Calculated properties

According to PBEsol, wurtzite GaN alloyed with Gd at 8.33% of the cation sites ((0001) film at +1% biaxial strain, one quasi-random Ga44Gd4N48 cell) (remark: not checked against measurements) has a lattice constant a of 3.272 Å and a lattice constant c of 5.194 Å.
In the lab, TaIr (Pmma) shows a = 13.661, b = 2.83, c = 4.803 Å (diffraction, on the paper's own axes). At the r²SCAN level, TaIr (space group Pmma) (axes b < c < a) shows a lattice constant a of 13.781 Å, a lattice constant b of 2.861 Å and a lattice constant c of 4.829 Å.
At the r2SCAN+rVV10 level, bulk rutile IrO2 (stress-free) (remark: not checked against measurements) shows a lattice constant a of 4.493 Å and a lattice constant c of 3.176 Å.
According to r²SCAN, Hf-doped layered hexagonal Al0.75Sc0.25N with charge-compensating cation vacancies (Hf on 18.8%, vacancies on 6.25% of cation sites), layers held flat (stress-free, one quasi-random Al24Sc12Hf9N48 cell) (remark: not checked against measurements) has a lattice constant a of 3.490 Å and a lattice constant c of 4.393 Å.
At the r2SCAN+rVV10 level, rutile-type TiO2 with 2 substitutional Al on the Ti sublattice and 1 vacancy on the O sublattice per 16-formula-unit cell (lowest arrangement found, (001) film clamped to the lattice of RuO2, space group Fmm2, the ideal rutile cell's axes a ≤ b) (remark: not checked against measurements; the rutile cell can't hold a distortion that may lower it) shows a lattice constant a of 4.466 Å, a lattice constant b of 4.466 Å, a lattice constant c of 2.987 Å, a volume per formula unit of 29.78 Å³ and a largest deviation of a cell angle from 90° of 1.1 degrees.
At the PBEsol level, wurtzite Al0.75Sc0.25N with In on 2.08% of the cation sites (stress-free, one quasi-random Al35Sc12InN48 cell) (remark: not checked against measurements) shows a lattice constant a of 3.231 Å and a lattice constant c of 5.018 Å.
At the PBEsol level, polar orthorhombic HfO2 (space group 29) with cation-site In at 6.25% and compensating O vacancies on 1.56% of the O sublattice ((001) film at +2% biaxial strain, one quasi-random Hf30In2O63 cell) (remark: not checked against measurements) shows a lattice constant a of 5.335 Å, a lattice constant b of 5.129 Å and a lattice constant c of 5.002 Å.
According to r²SCAN, polar orthorhombic HfO2 (space group 29) with cation-site Be at 3.12% and compensating O vacancies on 1.56% of the O sublattice ((111) film at 0% biaxial strain, one quasi-random Hf31BeO63 cell) (remark: not checked against measurements) has a lattice constant a of 5.254 Å, a lattice constant b of 5.042 Å and a lattice constant c of 5.041 Å.